At the DFT (PBEsol) level, rhombohedral CoNi3Si4 (R3) shows a unit cell dimension a of 6.291 Å, a c of 7.646 Å, a crystal density of 6.602 g/cm3, a mean nearest-neighbor separation of 2.330 Å, a shortest Co–X distance (X in the first shell) of 2.299 Å and a maximum first-shell bond length around cobalt of 2.393 Å.
At the DFT (PBEsol) level, hexagonal CrNiSb (P-62m) (+1% biaxial strain in the (0001) plane) shows a unit cell dimension a of 6.510 Å, a c of 3.827 Å, a crystal density of 8.245 g/cm3, a mean nearest-neighbor separation of 2.557 Å, a shortest Sb–X distance (X in the first shell) of 2.484 Å and a maximum first-shell bond length around antimony of 2.740 Å.
According to DFT (r2SCAN), rhombohedral Cu3VSeS3 (R3m) (+0.75% biaxial strain in the (0001) plane) has a unit cell dimension a of 7.808 Å, a c of 9.163 Å, a crystal density of 4.292 g/cm3, a mean nearest-neighbor separation of 2.247 Å, a shortest Cu–X distance (X in the first shell) of 2.272 Å and a maximum first-shell bond length around copper of 2.742 Å.
According to PBE+U, monoclinic Rb2Cr6O13 (C2/m) has a unit cell dimension a of 15.66 Å, a unit cell dimension b of 3.922 Å, a c of 8.946 Å and an interaxial angle β in the conventional cell of 100.3 degrees.
According to DFT (PBE), tetragonal Mn2GaAl2Ge (P4mm) (+1.6% biaxial strain in the (001) plane) has a unit cell dimension a of 3.935 Å, a c of 5.979 Å, a crystal density of 5.493 g/cm3, a mean nearest-neighbor separation of 2.568 Å, a shortest Ga–X distance (X in the first shell) of 2.564 Å and a maximum first-shell bond length around gallium of 2.783 Å.
According to DFT (PBE), monoclinic In3PAsSb (Cm) has a unit cell dimension a of 14.68 Å, a unit cell dimension b of 4.423 Å, a c of 6.256 Å, a crystal density of 5.170 g/cm3, a mean nearest-neighbor separation of 2.651 Å and an interaxial angle β in the conventional cell of 115.2 degrees.
According to DFT (PBEsol), BaTiO3 (Amm2) has a unit cell dimension a of 3.961 Å, a unit cell dimension b of 5.684 Å, a c of 5.706 Å, a crystal density of 6.028 g/cm3 and a mean nearest-neighbor separation of 2.071 Å. Measurements on it find a = 3.983, b = 5.675, c = 5.692 Å (neutron diffraction, on the paper's own axes). Measurements on BaTiO3 (P4mm) find a density of 5.9 g/cm³.
According to DFT (PBEsol), orthorhombic InGa2As3 (Imm2) has a unit cell dimension a of 4.098 Å, a unit cell dimension b of 12.29 Å, a c of 5.806 Å, a crystal density of 5.439 g/cm3, a mean nearest-neighbor separation of 2.476 Å and a shortest As–X distance (X in the first shell) of 2.449 Å.
At the DFT (PBEsol) level, sinoite (Si2N2O) (-2.4% biaxial strain in the (001) plane) shows a unit cell dimension a of 8.716 Å, a unit cell dimension b of 5.388 Å, a c of 4.888 Å, a crystal density of 2.899 g/cm3, a mean nearest-neighbor separation of 1.663 Å and a shortest Si–X distance (X in the first shell) of 1.625 Å. Experiment gives Si2N2O (Cmc21) a = 8.891, b = 5.478, c = 4.83 Å (diffraction, on the paper's own axes). Experiment gives unstrained Si2N2O (orthorhombic, Cmc21) a density of 2.81 g/cm³ (theoretical (full) density).
At the PBE+U level, rhombohedral Sr3GdRhO6 (R-3c) shows a unit cell dimension a of 9.891 Å and a c of 11.51 Å. In the lab, it shows a = 9.784, c = 11.42 Å (K4CdCl6 type, powder, X-ray Rietveld refinement).
According to rVV10, orthorhombic Pb2BiNbO6 (Pmm2) has a unit cell dimension a of 3.983 Å, a unit cell dimension b of 8.018 Å, a c of 5.438 Å, a crystal density of 7.767 g/cm3 and a mean nearest-neighbor separation of 2.105 Å.
According to DFT (r2SCAN), monoclinic SrNb2C2 (P2/m) (+2% biaxial strain in the (010) plane) has a unit cell dimension a of 5.131 Å, a unit cell dimension b of 3.229 Å, a c of 5.919 Å, a crystal density of 5.464 g/cm3, a mean nearest-neighbor separation of 2.246 Å and a shortest C–X distance (X in the first shell) of 2.031 Å.